First-principles data

trigonal ZnMn3Te4 in P-3m1
functional: r²SCAN+rVV10
largest local moment: 4.24 Bohr magnetons
magnetisation μ0M: 0.00 T
magnetic energy difference ΔE = E_other − EFM (lowest-energy other order): -264 meV per magnetic atom

LiCaFeF6 in P-31c
functional: HSE06
largest local moment: 4.13 Bohr magnetons
magnetisation μ0M: 0.00 T
magnetic energy difference ΔE = E_other − EFM (lowest-energy other order): 0.0 meV per magnetic atom

orthorhombic Li2Co(PO4)F in Pnma
functional: r²SCAN+U
largest local moment: 2.61 Bohr magnetons
magnetisation μ0M: 0.00 T
magnetic energy difference ΔE = E_other − EFM (lowest-energy other order): -5 meV per magnetic atom

trigonal Mn3Co2Ge5 in P3m1
functional: r2SCAN
remark: the magnetic order is undecided
largest local moment: 3.66 Bohr magnetons
magnetisation μ0M: 0.84 T
magnitude of the spin polarization at the Fermi level: 18 %
magnetic energy difference ΔE = E_other − EFM (lowest-energy other order): 1 meV per magnetic atom

orthorhombic Ga2RuO6 in Pbcn
functional: r2SCAN
largest local moment: 0.80 Bohr magnetons
magnetisation μ0M: 0.00 T
magnetic energy difference ΔE = E_other − EFM (lowest-energy other order): -45 meV per magnetic atom

monoclinic PtF2 in P21/c
functional: r2SCAN
largest local moment: 1.24 Bohr magnetons
magnetisation μ0M: 0.00 T
magnetic energy difference ΔE = E_other − EFM (lowest-energy other order): -148 meV per magnetic atom

rhombohedral Tm5ZrMnCo9Si2 in R3m
functional: r2SCAN
remark: 4f moments left out; the magnetic order is undecided
largest local moment: 3.08 Bohr magnetons
magnetisation μ0M: 0.00 T
magnitude of the spin polarization at the Fermi level: 0.00 %
magnetic energy difference ΔE = E_other − EFM (lowest-energy other order): -3 meV per magnetic atom

orthorhombic Mn2Fe3Al3 in Immm
functional: r2SCAN
largest local moment: 3.37 Bohr magnetons
magnetisation μ0M: 0.00 T
magnitude of the spin polarization at the Fermi level: 0.00 %

Ti3MnFe2N in Fd-3m
functional: r2SCAN
largest local moment: 2.16 Bohr magnetons
magnetisation μ0M: 0.50 T
magnitude of the spin polarization at the Fermi level: 38 %
magnetic energy difference ΔE = E_other − EFM (lowest-energy other order): 70 meV per magnetic atom

orthorhombic YV6W in Pmmn
functional: r2SCAN
remark: the magnetic order is undecided
largest local moment: 1.29 Bohr magnetons
magnetisation μ0M: 0.00 T
magnitude of the spin polarization at the Fermi level: 1 %

orthorhombic LaFeO3
functional: HSE06
largest local moment: 3.97 Bohr magnetons
magnetisation μ0M: 0.00 T
magnetic energy difference ΔE = E_other − EFM (lowest-energy other order): -214 meV per magnetic atom
observed: ordered moment = 4.6 μB (orthorhombic perovskite, for Fe), saturation magnetisation = 0.008294 T (weak ferromagnetism of canted antiferromagnet)

orthorhombic CoTa2O7 in Pnma
functional: r²SCAN+U+rVV10
largest local moment: 2.89 Bohr magnetons
magnetisation μ0M: 0.00 T
magnetic energy difference ΔE = E_other − EFM (lowest-energy other order): -314 meV per magnetic atom